Experimentally, TaAl3 (I4/mmm) has a density of 7.02 g/cm³ (298 K). r²SCAN gives D022 tantalum trialuminide a shear modulus of 115 GPa, a Young's modulus of 272 GPa, a Poisson's ratio of 0.18, a D_calc of 6.95 g/cc, a bulk modulus under hydrostatic loading of 143 GPa and a universal anisotropy of 0.18. r²SCAN gives tetragonal Ta₂NbMn₃ (space group No. 123) a shear modulus of 121 GPa, a Young's modulus of 312 GPa, a Poisson's ratio of 0.29, a D_calc of 12.1 g/cc, a bulk modulus under hydrostatic loading of 246 GPa and a universal anisotropy of 0.57. r²SCAN predicts that rhombohedral Sc₄Rh₂AgIn (space group No. 166) has a shear modulus of 31.3 GPa, a Young's modulus of 85.9 GPa, a Poisson's ratio of 0.37, a D_calc of 6.74 g/cc, a bulk modulus under hydrostatic loading of 112 GPa and a universal anisotropy of 0.20. As measured, CsSCN (Pnma) has a density of 2.98 g/cm³ (orthorhombic) and a bulk modulus of 13.2 GPa (adiabatic). r²SCAN+rVV10 predicts that orthorhombic caesium thiocyanate (space group No. 62) has a shear modulus of 6.0 GPa, a Young's modulus of 16.0 GPa, a Poisson's ratio of 0.34, a D_calc of 3.12 g/cc, a bulk modulus under hydrostatic loading of 16.1 GPa and a universal anisotropy of 1.8. r²SCAN predicts that Ca4AsNSe (space group I4mm) has a shear modulus of 40.3 GPa, a Young's modulus of 98.1 GPa, a Poisson's ratio of 0.22, a D_calc of 3.35 g/cc, a bulk modulus under hydrostatic loading of 58.1 GPa and a universal anisotropy of 0.12. r²SCAN gives monoclinic Y₄Cu₂In₅ (space group No. 10) a shear modulus of 33.1 GPa, a Young's modulus of 85.1 GPa, a Poisson's ratio of 0.29, a D_calc of 6.67 g/cc, a bulk modulus under hydrostatic loading of 65.0 GPa and a universal anisotropy of 1.1. r²SCAN+rVV10 gives tetragonal MgInGaSe₄ (space group No. 82) a shear modulus of 19.5 GPa, a Young's modulus of 49.8 GPa, a Poisson's ratio of 0.28, a D_calc of 4.72 g/cc, a bulk modulus under hydrostatic loading of 37.4 GPa and a universal anisotropy of 1.2. r²SCAN predicts that YMg5Ag6 (space group P2/m) has a shear modulus of 25.8 GPa, a Young's modulus of 69.0 GPa, a Poisson's ratio of 0.33, a D_calc of 6.18 g/cc, a bulk modulus under hydrostatic loading of 69.2 GPa and a universal anisotropy of 1.6.